Calculated properties

r²SCAN gives Li2YScSe2S2 (R-3m) a volumetric mass density of 3.74 g/cm³, an E_hull (compound itself excluded from the hull) of 17 meV/atom and a cohesive energy of 4.76 eV atom⁻¹.
HSE06 gives CaHfNi2Sb2 (P-4m2, No. 115) a calculated bandgap of 0.51 eV.
r2SCAN+U predicts that ZnCrRhO4 (P4122, No. 91) has a net magnetization of 0.00 μ_B/atom.
Boltzmann transport with scattering in proportion to the density of states (r2SCAN's bands fitted to HSE06's, with spin-orbit coupling) gives PbSn2GeTe4 (Cm, No. 8) (temperature: 600, bands: hse06, doping: 19) an n-type Seebeck coefficient S (10¹⁹ cm⁻³, 600 K, DOS-proportional scattering) of -216 uV/K and a p-type Seebeck coefficient S (10¹⁹ cm⁻³, 600 K, DOS-proportional scattering) of 255 uV/K.
r²SCAN gives the (1 0 1) face of Sc12C5S7 (C2/m, No. 12) a surface energy per unit area of 0.92 J m⁻².
DD-r2SCANH with spin-orbit coupling gives MgAl2Se4 (R-3m, No. 166) a lowest direct band-to-band transition energy minus band gap in DD-r2SCANH of 0.00 eV.
r²SCAN predicts that magnesium tetraboride (Pnma, No. 62) has a volumetric mass density of 2.53 g/cm³, an E_hull (compound itself excluded from the hull) of -5 meV/atom and a cohesive energy of 5.45 eV atom⁻¹. As measured, it has a density of 2.495 g/cm³ (pycnometry).
r²SCAN gives Ag2CdGeS4 (Pna21) a shear modulus G of 16 GPa and a Young's modulus (Y) of 43 GPa.
r2SCAN, for the best-conducting or the mean polarisation gives MgAl3Si4 (Im-3m) a lowest plasmon energy for the most conductive or the average polarisation of 17.01 eV.
r²SCAN predicts that Co5Ge2B (I4/mcm) has a volumetric mass density of 8.77 g/cm³, an E_hull (compound itself excluded from the hull) of 79 meV/atom, a cohesive energy of 4.72 eV atom⁻¹ and a N(EF) of 0.44 per eV per atom.
optB86b-vdW predicts that KPt2S3 (R-3m, No. 166) has a volume per atom of 22.7 Å³ per atom. Experiment gives it a volume of 22.63 Å³/atom (diffraction).
PBEsol predicts that the (100) surface of HoScHg (Pnma) has a surface energy per unit area of 1.34 J m⁻².